Calculated properties

1. CsCl-type indium(II) telluride: revPBE mean Fermi velocity 7.949 10⁵ m/s
2. 2H delafossite AuAlO₂: PBEsol+D3 (remark: without LO-TO splitting) highest zone-center phonon 792 cm-1
3. TaNbC [P3m1, No. 156]: DFT (PBE) density of states within about 0.2 eV of the Fermi level 0.291 states/eV per atom, mean Fermi velocity 3.510 10⁵ m/s
4. NiCu₇ [Fm3̄m, No. 225]: PET-OMat-S (machine-learned potential) (remark: without LO-TO splitting) highest zone-center phonon 260 cm-1
5. rhombohedral elemental antimony: PET-MAD-S 1.6 (machine-learned potential) volume 31.7 Å³/atom [experimental value: volume 29.99 Å³/atom (78 K, diffraction)]
6. ordered Sc₀.₇₅In₀.₂₅N [C2/c, No. 15]: DFT (PBE) energy relative to the Fmmm order -7.755 meV/atom
7. PbHg₃SeTe₃ [P4/mmm, No. 123], at 4.5 GPa: DFT (PBEsol) calculated band gap 0.00 eV
8. Ni₂Ge (dinickel germanide) [P6₃/mmc, No. 194], at 4.5 GPa: DFT (PBEsol) density of states within about 0.2 eV of the Fermi level 0.592 states/eV per atom
9. Ni₂AuPb [Fm3̄m, No. 225], with the lattice vectors of Ni₂AuSn: PW91 magnetic moment 0.00 μB/atom
10. K₂BiNbO₆ [Pmm2, No. 25]: LAK density of states within about 0.2 eV of the Fermi level 0.195 states/eV per atom
11. MgPb4Se3Te2 [Cm]: GFN1-xTB (tight binding) volume 26.4 Å³/atom
12. Sr₂MnVO₆ [P4/mmm, No. 123]: PET-OMat-S (machine-learned potential) volume 12.0 Å³/atom